[MACE-MPA-0 (machine-learned potential)] L12 FeNi3 (Pm-3m), +1.5% uniaxial strain along [111]: cell volume per atom = 11.3 Å³/atom [observed: unstrained FeNi3 (Pm-3m): volume = 11.14 Å³/atom (diffraction)]